First-principles data

Within PBE, the (100) surface of MnP-type PtGe in Pnma (11.5 Å film) is found to have a work function of 4.81 eV.
Within PBEsol, the Al1 As3 Ga2(0 1 0) surface in Imm2 (d_slab = 6.0 Å) is found to have an ionization energy of 5.25 eV.
Within PBE0@PBE, a sheet of ordered W₀.₅Mo₀.₅O₃ in Pm (thickness 1 layer) is found to have a calculated smallest direct gap of 4.383 eV.
Within rigid-ion Morse (force field), O8 Si1 Ti1 Zn4 in F4̄3m is found to have a Poisson's ratio (Hill average) of 0.292, a longitudinal speed of sound in a polycrystal of 7.218 km/s, a transverse speed of sound in a polycrystal of 3.911 km/s and an elastic Debye temperature of 603.6 K.
Within PBE, the Hf1 Re1 S2 Te2(1 1 0) surface in Imm2 (d_slab = 15.8 Å) is found to have a surface energy of 0.33 J/m2.
A sheet of ordered W₀.₅Mo₀.₅SSe in Cm (thickness 1 layer) was studied in PBE+D3(BJ), where its mean electron mass equals 0.49 m_e.
the hcp Cd(0001) surface in P6₃/mmc (d_slab = 5.6 Å) was studied in SCAN, where its density of states within about 0.2 eV of the Fermi level equals 0.294 states/eV per atom.
the ordered Co₂Hf₀.₅Zr₀.₅Si₂(0 1 0) surface in C2/m (d_slab = 3.7 Å) was studied in PBEsol, where its density of states within about 0.2 eV of the Fermi level equals 0.912 states/eV per atom.
Within PBEsol, Co1 Cu1 in P6̄m2 is found to have a volume of 10.9 Å³/atom.
Within PBE, a carbon atom occupying a nitrogen lattice site (CN) in InTi₂N MAX phase (12.5% C doping) is found to have a lattice constant a of 3.110 Å, a lattice constant c of 14.00 Å, a mean distance from the doped site to its 6 nearest neighbours of 2.114 Å and a change in volume per atom of 0.642 %.
S2 V1 in P3̄m1 was studied in PBE+D3(BJ), where its volume equals 16.0 Å³/atom.
C2 N1 Ta3 in R32 was studied in MACE-MPA-0 (machine-learned potential), where its volume equals 11.4 Å³/atom.
Within PBE, Mg1 Na2 O4 Si1 in Pc is found to have a lattice constant a of 5.334 Å, a lattice constant b of 5.569 Å and a lattice constant c of 8.816 Å. Experiment gives it a = 5.26 Å (diffraction, on the paper's own axes).
A (001) film of Al12 Ta1 (roughly 8 Å in thickness, outermost Al sites occupied by Ti) was studied in PBE, where its net moment equals 0.28 μB/atom.
An antimony atom occupying a silicon lattice site (SbSi) in ordered Ge₀.₅Si₀.₅O₂ in I4̄ (1/5 substitution) was studied in PBE, where its calculated widest gap near the Fermi level equals 2.376 eV and its calculated gap between filled and empty levels equals 0.228 eV.
Within PBE, the B2 Mn1 Nb1(0 1 0) surface in Amm2 (d_slab = 4.8 Å) is found to have a mean distance to the nearest neighbour of 1.988 Å, a distance between the film's outermost nuclei of 3.138 Å and a shortest distance between two atoms of 1.700 Å.